| Formula | Symmetry | Case | Method | Calculated electronic band gap [eV] | measured |
|---|---|---|---|---|---|
| In₂AlP₃ | P3m1, no. 156 | biaxially strained by +2% in the (112̄0) plane | HSE06@PBE | 1.4 | - |
| Hg₂GeSe₄ | I4̄, no. 82 | - | HSE06@PBE | 1.2 | band gap = 1.17 eV (powder, UV-vis diffuse reflectance) |
| wurtzite AlAs | P63mc | - | DFT-HSE06 | 2.4 | AlAs (cubic, F-43m): band gap = 2.16 eV (indirect) |
| ZrMoN2 | P-6m2 | +0.5% biaxial strain in the (0001) plane | DFT-r2SCAN | 0.0 | - |
| Mg5Cd3S8 | P-4 | -0.5% uniaxial strain along [100] | HSE06@PBE | 3.5 | - |
| ordered NiSi₀.₁₂₅Ge₀.₈₇₅ | Pm, no. 6 | biaxially strained by +0.8% in the (001) plane | DFT (LDA) | 0.0 | - |
| ordered Hf₀.₅Zr₀.₅O₂ | P4̄m2, no. 115 | biaxially strained by +0.8% in the (001) plane | PW91 | 4.2 | - |
| α-quartz silica | P3₂21, no. 154 | -1.2% [0001] uniaxial strain | PBE+D3 | 5.8 | unstrained SiO2 (P3121): band gap = 8.6 eV (XPS valence edge plus core-level electron energy loss onset) |
| cubic potassium tin iodide | - | - | PBE0 | 1.2 | - |
| LaAgSb2 | P4/nmm | +2.4% biaxial strain in the (100) plane, other dimensions held | DFT-PBEsol | 0.0 | unstrained LaAgSb2 (P4/nmm): band gap = 0 eV (a metal, no gap) |
| Zn3Al2Ge3N8 | Cmm2 | +0.75% biaxial strain in the (001) plane | DFT (LDA) | 0.0 | - |
| ordered Sn₁.₅Ge₁.₅N₄ | R3, no. 146 | - | revPBE+D3(BJ) | 0.8 | - |
| CuAu-I-type GaSb₀.₅As₀.₅ | - | - | PBE+D3(BJ) | 0.0 | GaSb0.5As0.5 (alloy, F-43m): band gap = 0.81 eV |
| TiMo | Cmmm, no. 65 | +0.5% [010] uniaxial strain | PW91+SOC | 0.0 | - |
| EuMg₂Bi₂ | P3̄m1, no. 164 | ε_biax = +2.4% in the (0001) plane, all other strains zero | DFT (LDA) | 0.0 | unstrained EuMg2Bi2 (P-3m1): band gap = 0.3 eV (powder, thermal gap from Arrhenius fit of intrinsic resistivity) |
| Ge₂SiN₄ | Cc, no. 9 | biaxially strained by +2.4% in the (001) plane | HSE06@PBE | 3.5 | - |
| Pb2SnZrO6 | Fm-3m | - | HSE06@PBE | 3.7 | - |
| Pb₂CdS₂Se | P3m1, no. 156 | - | DFT-HSE06 | 1.2 | - |
| Mg₂SnTiO₆ | Pmm2, no. 25 | - | LAK | 2.9 | - |
| SnHfSiO₆ | P2, no. 3 | -1.5% [010] uniaxial strain | HSE06@PBE | 5.4 | - |
| Rb2ClBr | P4/mmm | +3% biaxial strain in the (001) plane, other dimensions held | HSE06@PBE | 5.1 | - |
| In3NSb2 | Immm | - | PBE+D3(BJ) | 0.0 | - |
| ordered Al₀.₇₅In₀.₂₅N | P4̄3m, no. 215 | - | DFT-HSE06 | 3.6 | - |
| Bi₆SSe₂Te₆ | - | sheet | DFT-HSE06 | 1.5 | - |
| rutile-type nickel fluoride | - | biaxially strained by +2.4% in the (001) plane | B3LYP | 5.5 | unstrained NiF2 (P42/mnm): band gap = 9.0 eV |
| InScO3 | P63/mmc | - | GW (G₀W₀@PBE) | 3.6 | - |
| WO3 | P4/nmm | - | GLLB-SC | 2.1 | WO3 (P21/c): band gap = 2.7 eV (indirect) |
| AlB₃N₄ | P4̄3m, no. 215 | - | GW (G₀W₀@PBE) | 5.1 | - |
| PtVGeSi | Pm, no. 6 | - | DFT-PBE | 0.0 | - |
| SnSi2O6 | C2 | at 9 GPa | DFT-r2SCAN | 3.9 | - |
| tin disulfide (SnS₂) | Fd3̄m, no. 227 | - | GW (G₀W₀@PBE) | 1.8 | SnS2 (P-3m1): band gap = 2.1 eV (n-type) |
| CSi3 | P3m1 | +2.4% biaxial strain in the (0001) plane | PW91 | 0.0 | - |